Computed values

## Sn3SiO8 [#5]
rigid-ion Morse (force field) results
mean atomic volume: 12.4 Å³ per atom

## ZnFeTe2 [#164]
PBEsol results
mean atomic volume: 19.2 Å³ per atom

## Sc2Al3Ga [#166]
PET-OMAD-S (machine-learned potential) results
mean atomic volume: 17.4 Å³ per atom

## Sn2GeSSe5 [Cm]
PET-OMat-S+D3(BJ) (machine-learned potential) results
mean atomic volume: 24.1 Å³ per atom

## w-BN [#186]
CHGNet 0.3.0 (machine-learned potential) results
mean atomic volume: 6.0 Å³ per atom
experiment: BN (F-43m): volume = 5.91 Å³/atom (diffraction)

## 2H delafossite CuInO2
PBEsol results
mean atomic volume: 13.6 Å³ per atom
experiment: CuInO2 (R-3m): volume = 13.60 Å³/atom (diffraction)

## MgCdHgZnTe4 [#82]
PET-OMat-S (machine-learned potential) results
mean atomic volume: 34.2 Å³ per atom

## Pb3HgSeTe3 [#38]
SevenNet-0 (machine-learned potential) results
mean atomic volume: 34.2 Å³ per atom